Simulation summary

| crystal | space group | system | method | remark | result | measured |
|---|---|---|---|---|---|---|
| BPSe₄ | #82 | - | MACE-MPA-0 (machine-learned potential) | - | volume 24.9 Å3/atom | - |
| rock-salt lanthanum phosphide | - | pressure: 4 GPa | PBEsol | without LO-TO splitting | highest-frequency Γ mode without LO–TO splitting 188 cm⁻¹ | - |
| Ge₃C | #115 | - | PBEsol | - | E_form 0.52 eV/atom | - |
| fluorite-type nickel disilicide | - | pressure: 15 GPa | r2SCAN | - | volume 12.1 Å3/atom | NiSi2 (Fm-3m) at ambient pressure: volume 13.17 Å³/atom (diffraction) |
| LaIn₂ | #194 | - | LDA | - | average DOS within approximately ±0.2 eV of the Fermi level 0.667 states/eV per atom | - |
| Nb₃Sb | #223 | [001] axis strained uniaxially by -1.2% | r2SCAN | - | volume 18.3 Å3/atom | unstrained Nb3Sb (Pm-3n): volume 18.19 Å³/atom (diffraction) |
| AlB2-type titanium diboride | - | pressure: 1.5 GPa | r2SCAN | - | phonon resistivity ρph perpendicular to c at room temperature 6.256 μΩ·cm; c-axis ρe-ph at room temperature 7.908 μΩ·cm; electron-phonon coupling parameter 0.125; mean free path of electrons at room temperature 38.20 nm | TiB2 (P6/mmm) at ambient pressure: resistivity 7 μΩ cm, resistivity 6.5 μΩ cm (single crystal, along c, 293 K) |
| fcc copper | - | - | r2SCAN+rVV10 | - | volume 11.4 Å3/atom | volume 11.60 Å³/atom (diffraction) |
| In₂AlP₂As | #119 | - | PBEsol | - | E_form -0.30 eV/atom | - |
| MoAl₂ | #191 | - | MACE-MPA-0 (machine-learned potential) | - | E_form -0.14 eV/atom | - |
| TiMoN₂ | #187 | - | PBEsol | without LO-TO splitting | highest-frequency Γ mode without LO–TO splitting 620 cm⁻¹ | - |
| GaAlO₃ | #160 | (0001) plane strained biaxially by +0.5% | PET-OMat-S+D3(BJ) (machine-learned potential) | - | directionally averaged lattice thermal conductivity κL at room temperature 7.258 W m-1 K-1; κph(300 K) perpendicular to the c axis 9.037 W m-1 K-1; c-axis component of the lattice thermal conductivity tensor at room temperature 3.700 W m-1 K-1; κl,avg (300 K, no isotope scattering) 7.282 W m-1 K-1 | - |
| Hg₃PbF₈ | #221 | - | PBEsol | doubtful | Voigt-Reuss-Hill Poisson ratio ν_VRH 0.421; polycrystalline transverse sound velocity 1.333 km s⁻¹; Debye characteristic temperature from elastic data 183.3 K | - |
| silver | #225 | (001) plane strained biaxially by -0.75% | PBEsol+SOC | doubtful | average DOS within approximately ±0.2 eV of the Fermi level 0.270 states/eV per atom | - |
| NaCl | Fm-3m | on the lattice of NaBr | HSE06 | - | theoretical minimum direct band gap 5.840 eV | unstrained NaCl (rock-salt, Fm-3m): band gap 8.5 eV (approximate) |
| metacinnabar (mercury sulfide) | - | - | Stillinger-Weber (force field) | - | volume 25.1 Å3/atom | volume 25.05 Å³/atom (diffraction) |
| alpha-MgH2 | P42/mnm | - | PBE0 | - | theoretical minimum direct band gap 6.529 eV | - |
| delafossite CuRhO₂ | #166 | - | PET-OMat-S (machine-learned potential) | - | volume 12.0 Å3/atom | volume 11.71 Å³/atom (diffraction) |
| rhodium | #225 | - | SCAN | - | volume 13.6 Å3/atom | volume 13.75 Å³/atom (diffraction) |
| C15 HfW₂ | - | [111] axis strained uniaxially by -0.5% | optB88-vdW | - | average DOS within approximately ±0.2 eV of the Fermi level 0.433 states/eV per atom | - |
| antifluorite sodium sulfide | - | (110) plane strained biaxially by +3% | PBEsol | - | shear modulus (VRH average) 17.26 GPa; VRH Young's modulus 42.00 GPa; strain energy per atom 6.674 meV atom⁻¹; mean in-plane stress (negative in compression) 1.616 GPa; Voigt-Reuss-Hill Poisson ratio ν_VRH 0.217 | - |
| A15 Mo3Al | Pm-3n | - | r2SCAN | - | volume 15.1 Å3/atom | - |
| ZB gallium arsenide | - | (111) plane strained biaxially by -3% | PET-OMat-S (machine-learned potential) | - | directionally averaged lattice thermal conductivity κL at room temperature 34.53 W m-1 K-1; κph(300 K) perpendicular to the c axis 34.25 W m-1 K-1; c-axis component of the lattice thermal conductivity tensor at room temperature 35.09 W m-1 K-1; κl,avg (300 K, no isotope scattering) 35.26 W m-1 K-1 | unstrained GaAs (F-43m): thermal conductivity 0.46 W/(cm K) (high resistivity), thermal conductivity 46 W/(m K) (typical value), thermal conductivity 0.46 W/(cm K), or 46 W/(m K) (300 K) |
| hawleyite (cadmium sulfide) | - | - | MACE-MPA-0 (machine-learned potential) | - | shear modulus (VRH average) 14.18 GPa; VRH Young's modulus 38.97 GPa; C11 60.13 GPa; C12 47.03 GPa; C44 23.64 GPa; Voigt-Reuss-Hill Poisson ratio ν_VRH 0.374 | CdS (P63mc): shear modulus 15 GPa, Young's modulus 45 GPa, Poisson's ratio 0.364 (isotropic average of measured elastic constants) |
| cooperite (platinum(II) sulfide) | - | (001) plane strained biaxially by -3% | GFN1-xTB (tight binding) | doubtful: it relaxed to a cell whose proportions differ from the given one's by over 8% | volume 18.2 Å3/atom | unstrained PtS (P42/mmc): volume 18.36 Å³/atom (diffraction) |
| Co₂ZrSi₂ | #69 | - | PBEsol | - | ρ 6.698 g/cm^3; mean nearest-neighbour distance 2.350 angstrom; mean Zr–neighbor distance (16 nearest neighbors) 2.949 angstrom | - |
| dimanganese boride | #140 | - | PBEsol | - | volume 8.5 Å3/atom | volume 9.29 Å³/atom (diffraction) |
| GeSiC₂ | #115 | - | HSE06@PBE | - | theoretical bandgap 2.37 eV | - |
| GeSiO4 | I-4 | - | r2SCAN | - | volume 15.3 Å3/atom | - |
| lithium zinc nitride | #216 | (111) plane strained biaxially by -1.5% | PET-OMAD-S+D3(BJ) (machine-learned potential) | - | strain energy per atom 3.649 meV atom⁻¹; mean in-plane stress (negative in compression) -4.407 GPa | - |
| wurtzite indium nitride | - | ε = +1% along [0001], all other strain components zero | GFN1-xTB (tight binding) | - | strain energy per atom 0.706 meV atom⁻¹; stress along the uniaxial loading direction (positive for tension) 1.280 GPa | - |
| diamond cubic Si | Fd-3m | - | LDA | - | polycrystalline longitudinal elastic wave velocity vl 8.739 km s⁻¹; polycrystalline transverse sound velocity 5.166 km s⁻¹; Debye characteristic temperature from elastic data 631.0 K | longitudinal speed of sound 8.95 km/s (298 K, isotropic average from elastic moduli), transverse speed of sound 5.4 km/s, Debye temperature 630 K |